{"compound": "GaAlAsSb", "space_group": "P3m1", "system": "-1.2% biaxial strain in the (0001) plane", "method": "r2SCAN", "average volume per atom [Å³ per atom]": 25.3}
{"compound": "CuPt2Ta", "space_group": "Pmmm", "method": "OFR2", "average volume per atom [Å³ per atom]": 14.7}
{"compound": "Cs2AgF3", "space_group": "Immm", "method": "r2SCAN+SOC", "ΔE_f [eV atom⁻¹]": -2.23}
{"compound": "Ca3GeN3", "space_group": "R-3", "method": "PET-MAD-S 1.6 (machine-learned potential)", "Voigt–Reuss–Hill shear modulus [GPa]": 58.84, "modulus of elasticity (Hill average) [GPa]": 143.1, "elastic modulus C11 [GPa]": 164.8, "elastic modulus C12 [GPa]": 40.30, "elastic modulus C13 [GPa]": 48.65, "elastic modulus C33 [GPa]": 150.2}
{"compound": "In2ZnTi2Zr", "space_group": "I4/mmm", "method": "r2SCAN", "average volume per atom [Å³ per atom]": 18.7}
{"compound": "CuGePSe", "space_group": "R3m", "system": "on the lattice of CuGePS", "method": "r2SCAN", "density of states within about 0.2 eV of the Fermi energy [states/eV per atom]": 0.116}
{"compound": "CdSrBiAsO6", "space_group": "R3", "method": "PET-MAD-S 1.6 (machine-learned potential)", "min. optical phonon freq. at Γ (imag. as negative) [cm⁻¹]": 95.45}
{"compound": "TiHfO4", "space_group": "I41/a", "system": "on the lattice of TiGeO4", "method": "r2SCAN", "remark": "without LO-TO splitting", "highest phonon wavenumber at q = 0 (without LO–TO splitting) [cm⁻¹]": 878}
{"compound": "Al2GaN3", "space_group": "P-3m1", "system": "at a pressure of 4 GPa", "method": "HSE06+BSE", "RI at 589 nm (incl. excitons)": 2.427, "lab value": "Al2GaN3 (alloy, P63mc): refractive index 2.174 (film, in the basal plane, prism coupling at 632.8 nm)"}
{"compound": "NbTi3Si8", "space_group": "Cm", "method": "r2SCAN-L", "density of states within about 0.4 eV of the Fermi energy [states/eV per atom]": 0.353}
{"compound": "SiN (silicon mononitride)", "space_group": "Pnnm", "method": "HSE06", "calculated VBM–CBM gap [eV]": 2.66}
{"compound": "Ni2Mg2Ca", "space_group": "I4/mmm", "method": "PBEsol", "remark": "without LO-TO splitting", "highest phonon wavenumber at q = 0 (without LO–TO splitting) [cm⁻¹]": 316}
{"compound": "Na3Fr2Br5", "space_group": "C2/m", "method": "PBEsol", "electron effective mass [m0]": 0.31}
{"compound": "W2Ti2CN3", "space_group": "Pmm2", "method": "PET-OMAD-S (machine-learned potential)", "ΔE_f [eV atom⁻¹]": -0.75}
{"compound": "KRb3H4", "space_group": "Pm-3m", "method": "HSE06", "average volume per atom [Å³ per atom]": 26.3}
{"compound": "SrCaOTe", "space_group": "P63mc", "method": "HISS", "average volume per atom [Å³ per atom]": 28.0}